Computed values

With DFT-LDA, we obtain for O₆ReW in #123 (remark: doubtful) a DOS near E_F (about ±0.4 eV) of 0.163 states/eV per atom.
Calculations on Al₂BGa₃P₆ in #8 with GGA-PBE yield a mean atomic volume of 19.1 Å³/atom.
With GGA-PBEsol, we obtain for Si-site B (B_Si) (site 2 of 3) in ordered Sn₀.₂₅Si₀.₂₅Ge₀.₅ in #156 (1 in 9) an a-axis lattice constant of 4.050 Å, a lattice parameter c of 20.38 Å, a mean dopant-site bond length (CN = 4) of 2.172 Å and a relative variation of the volume per atom of -2.578 %.
Calculations on a free-standing 2D crystal of TaTe₂ in #166 (2 layers) with PBE+D3(BJ) yield a cleaving energy of 0.62 J/m².
With GGA-PBE, we obtain for a neutral N-site vacancy (V_N) in ordered In₀.₅Al₀.₅N in #122 (32-atom cell) a max. displacement of host atoms of 0.226 Å.
Calculations on MoSeTe in #11 with PBE+D3(BJ) yield a heat of formation of -0.44 eV per atom.
Calculations on HfSSe in #12 with PBE+D3(BJ) yield a heat of formation of -1.51 eV per atom.
With GGA-PBEsol, we obtain for a neutral B-site vacancy (V_B) in B₆Y in #221 (28-atom cell) a DOS near E_F (about ±0.4 eV) of 0.152 states/eV per atom.
Calculations on an IMgScSe₂(100) slab in #119 (6.4 Å film) with rev-vdW-DF2 yield an electron affinity (EA) of 4.97 eV.
Calculations on HInO2 in Pmn21 with AM05 yield a calculated bandgap of 2.00 eV. Measurements on it find an optical gap of 3.7 eV (at an unstated temperature, by diffuse reflectance, on a powder).
With GGA-PBE, we obtain for ordered Ge₀.₅Si₀.₅O₂ in #20 (remark: doubtful: it includes the strain energy of another functional's geometry) a heat of formation of -2.15 eV per atom.
With SevenNet-0 (machine-learned potential), we obtain for a neutral Zn vacancy (next to 1 Se and 3 Te) in Zn2SeTe in P3m1 (36-atom cell, from the pure elements) a ΔE_f of 1.54 eV.
Calculations on ordered Mg₀.₂₅Zn₀.₇₅O in #215 with rSCAN (remark: doubtful: it includes the strain energy of another functional's geometry) yield an energy of mixing ΔE_mix (reference states: ZnO and MgO, both in space group F4̄3m) of -7.266 meV per atom.
Calculations on NbSe₄W in #187 with DFT-LDA yield a DOS near E_F (about ±0.4 eV) of 0.404 states/eV per atom.
With rev-vdW-DF2, we obtain for an AlSb(100) slab in #119 (21.7 Å film) a work function φ of 4.31 eV. Measurements on AlSb (zincblende, F-43m) find a work function of 4.86 eV.
With GGA-PBEsol, we obtain for a C49 Si₂Ti(001) slab in #63 (3.6 Å film) a ⟨d_NN⟩ of 2.442 Å, a film thickness (nucleus to nucleus) of 1.970 Å and a minimum atomic pair distance r_min of 2.361 Å.